Computed values

| Crystal | Symmetry | experiment | Functional | Calculated band gap [eV] |
|---|---|---|---|---|
| tetragonal Ca$_2$ZnN$_2$ | No. 139 | optical gap 1.6 eV (roughly, an indirect gap, at 300 K, by diffuse reflectance, on a polycrystal) | r²SCAN+rVV10 | 0.95 |
| tetragonal Na$_4$Cu$_2$Se$_3$ | No. 139 | - | HSE | 1.45 |
| orthorhombic PbSc$_2$O$_4$ | No. 59 | - | HSE | 2.42 |
| tetragonal LaOBr (lanthanum oxybromide) | No. 129 | optical gap 5.35 eV (powder, diffuse reflectance edge) | DD-r²SCANH with spin-orbit coupling | 6.06 |
| monoclinic LuBO$_3$ (lutetium borate) | No. 8 | - | HSE | 7.16 |
| Cs2SiH2Br4 | I4/mmm | - | DD-r²SCANH with spin-orbit coupling | 6.38 |
| monoclinic Ba$_2$Ca(PO$_4$)$_2$ | No. 12 | - | r²SCAN | 5.76 |
| Cs3Al2F9 | R-3m | - | HSE | 8.10 |